InCl [Cmcm]; r2SCAN+SOC; S (undoped, 600 K) -24 μV K⁻¹; S (undoped, 900 K) -44 μV K⁻¹
WMoSe₃S [P6̄m2, #187]; r2SCAN+SOC (remark: The undoped crystal's own electrons and holes change the coefficient by 10 μV/K or more up to 10¹⁸ per cm³ at 600 K and up to 10¹⁹ at 900 K, and the second set's often at heavier doping and lower temperature too. Those values, of which some even have their sign reversed, hang on the gap, and on giving electrons and holes the same relaxation time. r2SCAN usually makes a gap too narrow. HSE06 gives these bands a gap of 0.79 eV); relaxation-time-normalized electrical conductivity of the undoped crystal parallel to the a axis at 300 K 3.8e-05 ×10¹⁸ per Ω m s; relaxation-time-normalized electrical conductivity of the undoped crystal parallel to the a axis at 600 K 0.025 ×10¹⁸ per Ω m s; relaxation-time-normalized electrical conductivity of the undoped crystal parallel to the a axis at 900 K 0.27 ×10¹⁸ per Ω m s
MgCr5S8 [I-4m2], at 300 K; DFT-r2SCAN; cubic anharmonicity of the forces at classical thermal amplitudes as a percentage of the harmonic term 16; percentage share of four-phonon interactions in the scattering of heat-conducting phonons 4; off-diagonal contribution to lattice thermal conductivity in percent 2
ZrGeO₄ [I4₁/a, #88]; DFT-r2SCAN; S11 + S12 at 0 K 2.13 1/TPa; compliance coefficient S13 (0 K) -0.94 1/TPa; compliance coefficient S33 (0 K) 4.06 1/TPa
NaI₃O₈ [P4̄, #81]; DFT-r2SCAN; rms thermal displacement of Na atoms parallel to c at 298 K 0.168 Å; root mean square atomic displacement (Na, ⊥ c, 298 K) 0.143 Å; rms thermal displacement of I atoms parallel to c at 298 K 0.108 Å; root mean square atomic displacement (I, ⊥ c, 298 K) 0.112 Å; rms thermal displacement of O atoms parallel to c at 298 K 0.146 Å; root mean square atomic displacement (O, ⊥ c, 298 K) 0.146 Å
BaPd(PO4)2 [C2/m], holes; r2SCAN+SOC (remark: The undoped crystal's own electrons and holes change the coefficient by 10 μV/K or more up to 10¹⁸ per cm³ at 900 K, and the second set's often at heavier doping and lower temperature too. Those values hang on the gap, and on giving electrons and holes the same relaxation time. r2SCAN usually makes a gap too narrow. HSE06 gives these bands a gap of 2.62 eV); thermoelectric power at 900 K and a carrier density of 1e+18 cm⁻³ 600 μV K⁻¹; thermoelectric power at 900 K and a carrier density of 1e+19 cm⁻³ 574 μV K⁻¹; thermoelectric power at 900 K and a carrier density of 1e+20 cm⁻³ 378 μV K⁻¹; thermoelectric power at 900 K and a carrier density of 1e+21 cm⁻³ 176 μV K⁻¹
Nd₂O₂(CN₂) [P3̄m1, #164], calculated at 300 K; DFT-r2SCAN; cubic anharmonicity of the forces at classical thermal amplitudes as a percentage of the harmonic term 16; percentage share of four-phonon interactions in the scattering of heat-conducting phonons 16; off-diagonal contribution to lattice thermal conductivity in percent 4
Ti₈AlC₄ [I4/m, #87]; DFT-r2SCAN; resistivity at 300 K with current parallel to a 87 μΩ cm; c-axis resistivity at 300 K 29 μΩ cm
V₆O₁₃ [Fmmm, #69]; DFT-r2SCAN; volume 11.3 A^3/atom; vs lab value: V6O13 (Pc): volume 11.54 Å³/atom (95 K, diffraction)
AgScW₂O₈ [C2/c, #15]; DFT-r2SCAN; specific heat cv at 298 K 0.347 kJ/(kg K)
Pr₂InGe₂ [P4/mbm, #127]; DFT-r2SCAN; room-temperature resistivity 52.0 μΩ cm
Nb₂Se [C2/m, #12]; DFT-r2SCAN; highest phonon energy ħω_max 32 meV
Cu₃O₂F₂ [P2₁/c, #14]; DFT-r2SCAN; specific heat cv at 298 K 0.551 kJ/(kg K)
ZnCo₃O₇ [R3̄, #148]; r2SCAN+U; first moment of the normalized zinc partial phonon density of states 184 cm^-1; first moment of the normalized cobalt partial phonon density of states 351 cm^-1; first moment of the normalized oxygen partial phonon density of states 504 cm^-1
NH4LiPO3F [P21/c]; r2SCAN+rVV10; dω/dP of the highest-frequency phonon -2.2 cm-1/GPa; Grüneisen parameter γi of the highest-wavenumber mode -0.03; bulk modulus 46 GPa
AlCrS₃ [Cmc2₁, #36]; r2SCAN+rVV10 and PBEsol+U; maximum longitudinal piezoelectric stress coefficient 0.11 C m⁻²; hydrostatic piezoelectric strain coefficient (magnitude) 0.7 pC/N; maximum piezoelectric coupling k² for the thickness mode 0.2 %; maximum effective transverse piezoelectric coefficient e31,f 0.23 C m⁻²; largest piezoelectric energy harvesting (PEH) figure of merit 0.8 GPa
Rb₂AgNbSe₄ [Fddd, #70]; r2SCAN+rVV10; Δa/a (%) per 1% ΔV/V 0.13; axial strain εb (%) at a volume strain of 1% 0.47; percent change in lattice parameter c per 1% change in volume 0.40
WGe2 [I4/mmm], Ge 3d core level, reference: germanium, in space group 227; DFT-r2SCAN; binding energy below the Fermi energy 29.22 eV; shift in binding energy -0.14 eV; initial-state shift 0.14 eV; screening contribution to the core-level shift -0.28 eV
LiBa₂AlS₄ [P2₁/m, #11], calculated at 300 K; r2SCAN+rVV10; cubic anharmonicity of the forces at classical thermal amplitudes as a percentage of the harmonic term 19; percentage share of four-phonon interactions in the scattering of heat-conducting phonons 22; off-diagonal contribution to lattice thermal conductivity in percent 13
MgPtO3 [R3c], at 600 K; DFT-r2SCAN; cutoff frequency for 50% of the phonon heat transport in 100 nm grains 106 cm^-1; cutoff frequency for 90% of the phonon heat transport in 100 nm grains 265 cm^-1
Ba₃Cu₂O₄F₂ [I4/mmm, #139], calculated at 300 K; DFT-r2SCAN; intragrain lattice thermal conductivity along a for a grain size of 100 nm 3.9 W/m·K; b-axis lattice thermal conductivity of a single 100 nm grain 3.9 W/m·K; intragrain lattice thermal conductivity along c for a grain size of 100 nm 1.1 W/m·K
Zr2S [Pnnm]; DFT-PBEsol; SC gap 0.041 meV; λL 120 nm; coherence length in the superconducting state 750 nm; renormalized Sommerfeld coefficient γ0(1 + λep) 5.9 mJ/(K² mol of formula units); N(EF) for both spins 0.60 per eV per atom; unscreened plasma frequency 1.9 eV
Ca3PCl3 [Pm-3m]; r2SCAN+rVV10 (remark: without LO-TO splitting); top zone-centre optical mode 286 cm^-1
La₂Zr₂O₅S₂ [I4/mmm, #139], positive charge carriers (holes); HSE06+SOC; largest ratio of power factor to scattering time at 300 K 5.8 ×10¹⁰ W/(m K² s); largest ratio of power factor to scattering time at 600 K 15 ×10¹⁰ W/(m K² s); largest ratio of power factor to scattering time at 900 K 35 ×10¹⁰ W/(m K² s)
Mg10Si3O14F4 [Pnnm]; DFT-r2SCAN; maximum phonon frequency 1016 cm^-1; frequency of the highest longitudinal optical (LO) mode at the Γ point 1005 cm^-1; arithmetic mean of the phonon frequencies 438 cm^-1; θD (from mean phonon frequency) 840 K; largest phonon DOS gap 49 cm^-1; zero-point vibrational energy (ZPVE) 81.4 meV/atom
HfOSe [P2₁3, #198]; DFT-r2SCAN; electronic dielectric constant 7.56; ε_ionic 9.30; refractive index (RI) 2.75; birefringence 0.000; R (below Eg) 0.218; electronic part of the polarisability (αel) 8.01 Å³ per formula unit
Ca₃Bi₂O₇ [Cmc2₁, #36]; DFT-r2SCAN; volume 14.8 A^3/atom
beta-ZrSi [Cmcm, #63]; HSE06+SOC; c-axis electrical conductivity per relaxation time σ/τ of the undoped material at 300 K 330 ×10¹⁸ per Ω m s; c-axis electrical conductivity per relaxation time σ/τ of the undoped material at 600 K 330 ×10¹⁸ per Ω m s; c-axis electrical conductivity per relaxation time σ/τ of the undoped material at 900 K 330 ×10¹⁸ per Ω m s
CaTiTeO6 [P312]; DFT-r2SCAN; rms thermal displacement of Ca atoms parallel to c at 298 K 0.078 Å; root mean square atomic displacement (Ca, ⊥ c, 298 K) 0.092 Å; rms thermal displacement of Ti atoms parallel to c at 298 K 0.101 Å; root mean square atomic displacement (Ti, ⊥ c, 298 K) 0.067 Å; rms thermal displacement of Te atoms parallel to c at 298 K 0.074 Å; root mean square atomic displacement (Te, ⊥ c, 298 K) 0.062 Å
colquiriite-type LiCaGaF₆, positive charge carriers (holes); r2SCAN+SOC (remark: The holes are so heavy that they may hop rather than move in bands, which the calculation assumes); thermoelectric power at 900 K and a carrier density of 1e+18 cm⁻³ 987 μV K⁻¹; thermoelectric power at 900 K and a carrier density of 1e+19 cm⁻³ 788 μV K⁻¹; thermoelectric power at 900 K and a carrier density of 1e+20 cm⁻³ 590 μV K⁻¹; thermoelectric power at 900 K and a carrier density of 1e+21 cm⁻³ 392 μV K⁻¹
RuAsO₄ [I4₁md, #109], calculated at 300 K; DFT-r2SCAN; intragrain lattice thermal conductivity along a for a grain size of 100 nm 7.5 W/m·K; b-axis lattice thermal conductivity of a single 100 nm grain 7.5 W/m·K; intragrain lattice thermal conductivity along c for a grain size of 100 nm 11 W/m·K
Ta₂Te₃ [C2/m, #12], calculated at 300 K; r2SCAN+rVV10; median speed of heat-carrying phonons along the lowest-κ direction 1.2 km s⁻¹; median relaxation time of heat-carrying phonons along the lowest-κ direction 77 ps